Compound	Symmetry	System	Theory	Remark	Volume [Å³ per atom]	observed
CuFeSeTe	R3m, no. 160	-	PBEsol	-	17.5	-
1T-SnSSe	-	-	MACE-MPA-0+D3(BJ) (machine-learned potential)	-	24.0	-
AuTe2Cl	Cmcm	-	PBE	-	28.3	volume = 26.16 Å³/atom (diffraction)
LiBeAs	P4/nmm, no. 129	(110) in-plane biaxial strain of +0.75%	SevenNet-0 (machine-learned potential)	-	14.6	unstrained LiBeAs (P4/nmm): volume = 14.57 Å³/atom (diffraction)
Pb2HfTiO6	I4mm, no. 107	(100) in-plane biaxial strain of -1%	PBEsol	-	12.9	-
Al5PSb4	R3m	-	PBE	-	28.3	-
ErGd2Ni	Pnma	-	PBE+U	-	26.5	-
TiPtSe4	P-3m1	-2% biaxial strain in the (0001) plane	GFN1-xTB (tight binding)	doubtful: it relaxed to a cell whose proportions differ from the given one's by over 8%	18.5	-
RhCo	Pm-3m	-	PET-OMat-S (machine-learned potential)	-	13.0	-
beta-Ge3N4	P63/m	+2.25% uniaxial strain along [1-100]	PBE	-	13.1	-
B4AlNSb4	R3m, no. 160	-	PBEsol	-	16.7	-
ordered Si0.5Ge0.25Sn0.25	P3m1, no. 156	-	r²SCAN	-	24.1	-
ordered Ta0.25Nb0.75Se2	P2/m, no. 10	-	MACE-MPA-0 (machine-learned potential)	-	22.3	-
NiO	R-3m	-	rigid-ion Morse (force field)	-	9.2	NiO (Fm-3m): volume = 9.11 Å³/atom (diffraction)
ordered GaP0.25As0.75	I-42m, no. 121	-	GFN1-xTB (tight binding)	-	23.6	-
Sr3SiS	P3m1	-	revPBE	-	39.0	-
baddeleyite titanium(IV) oxide	-	-	PET-MAD-S 1.6 (machine-learned potential)	-	9.8	volume = 8.68 Å³/atom (diffraction)
B4 magnesium monoxide	-	-	PBEsol	-	11.8	MgO (Fm-3m): volume = 9.34 Å³/atom (296 K, diffraction)
Cu3VSeS3	R3m	+1.5% biaxial strain in the (0001) plane	PBEsol	-	19.6	-
NbW3Se8	Imm2, no. 44	-	GFN1-xTB (tight binding)	-	18.5	-
SrCu2Sb2	P4/nmm	-	r²SCAN	-	22.5	-
FeCoPtNi	Pmmm, no. 47	-	PBE	-	12.5	-
GaAlO3	Cm, no. 8	uniaxial [001] strain of +1.5%	PBEsol	-	10.0	-
cobalt tetraphosphide (CoP4)	Immm, no. 71	-	LDA	-	14.0	-
barium dihydride (BaH2)	Fm-3m, no. 225	-	r²SCAN	-	21.1	BaH2 (Pnma): volume = 18.54 Å³/atom (diffraction)
ordered Ga0.75Al0.25N	P3m1, no. 156	(0001) in-plane biaxial strain of +1%	PBE	-	12.0	-
ordered PdGe0.25Si0.75	Pm, no. 6	(001) in-plane biaxial strain of +3.6%	PET-OMat-S (machine-learned potential)	-	15.9	-
ordered NbS1.5Se0.5	P3m1, no. 156	(0001) in-plane biaxial strain of +2%	PBE+D3(BJ)	-	19.9	-
Co3NiSi8	Cmmm, no. 65	-	GFN1-xTB (tight binding)	-	13.9	-
Y2ScAlN4	P2/m, no. 10	-	PBEsol	-	12.1	-
Al3PAs2	Cc	-	GFN1-xTB (tight binding)	-	21.5	-
ScInO3	P63/mmc	-	PBEsol	-	12.9	-